Calculations on vanadium substituting for gallium in AgGaTeS (space group Cc) with r2SCAN+rVV10, against HSE06's band edges yield a depth of the donor charge transition level from the CBM of 1.40 eV, an acceptor level above the VBM of 1.41 eV, an energy separation between the deepest defect level and the nearest band edge of 0.23 eV, a defect-related photoluminescence (PL) peak energy of 1.27 eV and a classical capture barrier of 3.20 eV.
Calculations on Ca7Mg(O2)8 (space group P1) with PBEsol yield a shear modulus of elasticity of 44 GPa and an elastic modulus (E) of 115 GPa.
With r2SCAN+rVV10, we obtain for the (11-20) surface of MoSe7F48 (space group R-3) an E_surf of 0.13 J/m².
With r2SCAN+U, we obtain for Sr2MoO5 (space group P1) a bulk modulus B of 58 GPa.
Calculations on Ca(VO)2(PO4)2 (space group Fdd2) with HSE06 yield a mean atomic volume of 11.1 Å³ per atom. In experiments on it, the volume is 11.15 Å³/atom (293 K, diffraction).
With HSE06, we obtain for chalcopyrite CaGeN2 a formation energy from the elements of -0.66 eV per atom.
With r²SCAN, we obtain for the (312) surface plane of TiBi2 (space group I4/mcm) an E_vac − EF of 4.20 eV.
Calculations on the (011) surface plane of SrY2Te4 (space group P2/m) with r2SCAN+rVV10 yield an E_surf of 0.58 J/m².
With r²SCAN, we obtain for Ca5MgO6 (space group C2/m) a theoretical E_gap of 4.46 eV.
With HSE06, we obtain for monoclinic Cu2SiS3 a theoretical lowest direct bandgap of 2.52 eV, a mass density of 3.90 g/cm³ and a signed distance to the hull of all other phases (positive above) of -28 meV atom⁻¹. As measured, Cu2SiS3 (Cc) has a band gap of 2.56 eV (powder) and a density of 3.63 g/cm³ (low-temperature).
Calculations on KAg3Ta12O32 (space group P222) with HSE06 yield a formation energy from the elements of -2.64 eV per atom.
Calculations on Ni3Pt (space group Pmmm) with r²SCAN yield a bulk modulus B of 224 GPa.
With r2SCAN+rVV10, we obtain for Ca2TiN2 (space group P-3m1) a formation energy from the elements of -1.26 eV per atom.
With HSE06, we obtain for Na2Sn2Se3 (space group P21/c) a theoretical lowest direct bandgap of 2.09 eV and a theoretical band gap in the presence of spin-orbit coupling of 1.75 eV.
Calculations on the (10-1) surface plane of BaLaN4 (space group C2) with r²SCAN yield an adsorption energy E_ads of O at the r2SCAN level of -0.022 eV.
With r²SCAN, we obtain for PrRhIn (space group P-62m) a mass density of 8.72 g/cm³, a signed distance to the hull of all other phases (positive above) of 7 meV atom⁻¹ and a total DOS at the Fermi energy of 0.73 per eV per atom.